revTPSS predicts that PtSiP2 (space group P-4m2) has an average DOS within approximately ±0.2 eV of the Fermi level of 0.264 states/eV per atom and a mean carrier speed at the Fermi energy of 6.151 10⁵ m/s. PBEsol gives HfVAl2 (space group I4/mmm, #139) an average DOS within approximately ±0.2 eV of the Fermi level of 0.603 states/eV per atom, a mean carrier speed at the Fermi energy of 3.964 10⁵ m/s, a VRH shear modulus G of 61.81 GPa, a Hill-averaged Young's modulus of 160.2 GPa, a single-crystal elastic constant C11 of 170.1 GPa and a single-crystal elastic constant C12 of 132.8 GPa. PBEsol predicts that Si3C2 (space group Cm, #8) (+1.6% (001) biaxial strain, out-of-plane dimension fixed) has an average DOS within approximately ±0.2 eV of the Fermi level of 0.159 states/eV per atom, an E(ε) − E(0) of 6.657 meV atom⁻¹ and a mean biaxial stress (tension positive) of 5.483 GPa. HISS predicts that Ba3Mn2O5 (space group Immm, #71) (remark: not the ground state) has an average DOS within approximately ±0.2 eV of the Fermi level of 0.097 states/eV per atom, an electron spin polarization in an energy window around EF of 19.13 % and a maximum atom-resolved spin moment of 3.288 Bohr magnetons. LDA predicts that BaRu2BP (space group I4mm) has an average DOS within approximately ±0.2 eV of the Fermi level of 0.245 states/eV per atom. In the lab, unstrained FeGe (P6/mmm) shows an ordered moment of 1.6 μB (single crystal, for Fe, 4.2 K, single-crystal neutron diffraction). HISS gives B35 iron monogermanide (+3% (10-10) biaxial strain, out-of-plane dimension fixed) an average DOS within approximately ±0.2 eV of the Fermi level of 0.263 states/eV per atom, an electron spin polarization in an energy window around EF of 13.67 %, a maximum atom-resolved spin moment of 3.026 Bohr magnetons, an E(ε) − E(0) of 19.82 meV atom⁻¹ and a mean biaxial stress (tension positive) of 6.160 GPa. LDA predicts that LaSnC (space group P4/nmm, #129) has an average DOS within approximately ±0.2 eV of the Fermi level of 0.619 states/eV per atom. PBEsol gives TiW2C2 (space group Immm, #71) an average DOS within approximately ±0.2 eV of the Fermi level of 0.412 states/eV per atom. r²SCAN+rVV10 gives Ca2HfZrSbP3 (space group Pm, #6) an average DOS within approximately ±0.2 eV of the Fermi level of 0.141 states/eV per atom. HSE06 gives HfTiSi (space group Fmmm) an average DOS within approximately ±0.2 eV of the Fermi level of 0.290 states/eV per atom. PBEsol gives Cu3AgIn (space group Cm, #8) (at p = 20 GPa) an average DOS within approximately ±0.2 eV of the Fermi level of 0.257 states/eV per atom. HSE06 predicts that InBPSb (space group Pmm2, #25) has an average DOS within approximately ±0.2 eV of the Fermi level of 0.185 states/eV per atom. BEEF-vdW predicts that Sr2PdPtGe6 (space group Amm2, #38) has an average DOS within approximately ±0.2 eV of the Fermi level of 0.379 states/eV per atom. HISS gives Zr4MoAl3 (space group I4/mmm, #139) an average DOS within approximately ±0.2 eV of the Fermi level of 0.458 states/eV per atom. AM05 gives Au2Cu3 (space group I4/mmm, #139) (at p = 3 GPa) an average DOS within approximately ±0.2 eV of the Fermi level of 0.294 states/eV per atom. HSEsol predicts that Ti2In (space group Cmcm, #63) (-2.25% (001) biaxial strain, out-of-plane dimension fixed) has an average DOS within approximately ±0.2 eV of the Fermi level of 0.460 states/eV per atom, an E(ε) − E(0) of 19.42 meV atom⁻¹ and a mean biaxial stress (tension positive) of -8.272 GPa. PBEsol predicts that InSbNAs (space group R3m) has an average DOS within approximately ±0.2 eV of the Fermi level of 0.339 states/eV per atom. HSE06 gives fluorite-type CoSi2 (space group Fm-3m) (-1% biaxial strain in the (111) plane) an average DOS within approximately ±0.2 eV of the Fermi level of 0.259 states/eV per atom and a mean carrier speed at the Fermi energy of 9.706 10⁵ m/s. r2SCAN gives Y2Cu2GeSn (space group P-6m2, #187) an average DOS within approximately ±0.2 eV of the Fermi level of 0.320 states/eV per atom, a VRH shear modulus G of 52.39 GPa, a Hill-averaged Young's modulus of 130.9 GPa, a single-crystal elastic constant C11 of 186.5 GPa, a single-crystal elastic constant C12 of 64.25 GPa and a single-crystal elastic constant C13 of 56.39 GPa. r2SCAN gives Pd3Zn (space group I4/mmm) an average DOS within approximately ±0.2 eV of the Fermi level of 0.729 states/eV per atom and a mean carrier speed at the Fermi energy of 2.991 10⁵ m/s. OFR2 predicts that Ta7Pt (space group I4/mmm, #139) (uniaxial strain ε = -0.5% along [100]) has an average DOS within approximately ±0.2 eV of the Fermi level of 0.706 states/eV per atom. r2SCAN predicts that NiCu2In4 (space group R-3m, #166) (+3% (0001) biaxial strain, out-of-plane dimension fixed) has an average DOS within approximately ±0.2 eV of the Fermi level of 0.437 states/eV per atom, an E(ε) − E(0) of 17.12 meV atom⁻¹ and a mean biaxial stress (tension positive) of 4.450 GPa. PBEsol predicts that VMoO2 (space group R-3m, #166) has an average DOS within approximately ±0.2 eV of the Fermi level of 0.637 states/eV per atom and a mean carrier speed at the Fermi energy of 3.500 10⁵ m/s. SCAN predicts that beta-elemental tin (space group I41/amd, #141) (uniaxial strain ε = -1% along [001]) has an average DOS within approximately ±0.2 eV of the Fermi level of 0.450 states/eV per atom, a mean carrier speed at the Fermi energy of 13.44 10⁵ m/s, an E(ε) − E(0) of 0.669 meV atom⁻¹ and a uniaxial stress (tension positive) of -0.847 GPa. PBEsol+SOC gives AlSc4Zr (space group P4/mmm, #123) an average DOS within approximately ±0.2 eV of the Fermi level of 1.214 states/eV per atom. PBEsol gives Ga2AsBi (space group R3m, #160) an average DOS within approximately ±0.2 eV of the Fermi level of 0.119 states/eV per atom. r²SCAN+SOC predicts that TiNbAl (space group Imm2, #44) has an average DOS within approximately ±0.2 eV of the Fermi level of 0.921 states/eV per atom and a mean carrier speed at the Fermi energy of 3.100 10⁵ m/s. MS-B86bl predicts that SrLa2InN (space group P4/mmm) has an average DOS within approximately ±0.2 eV of the Fermi level of 0.572 states/eV per atom. LDA predicts that Nb4Ti2Mo3 (space group P-3m1, #164) has an average DOS within approximately ±0.2 eV of the Fermi level of 1.190 states/eV per atom. PBEsol predicts that AuInPd (space group R-3m) has an average DOS within approximately ±0.2 eV of the Fermi level of 0.353 states/eV per atom. LDA predicts that ordered W0.375Mo0.625 (space group P-4m2, #115) (remark: doubtful: the average over energy may be far from the value at the Fermi level itself, and can even change the other way) has an average DOS within approximately ±0.2 eV of the Fermi level of 0.583 states/eV per atom. r2SCAN predicts that Ca2CuO3 (space group Immm) (-1% uniaxial strain along [100]) has an average DOS within approximately ±0.2 eV of the Fermi level of 0.115 states/eV per atom, an E(ε) − E(0) of 0.705 meV atom⁻¹ and a uniaxial stress (tension positive) of -1.856 GPa.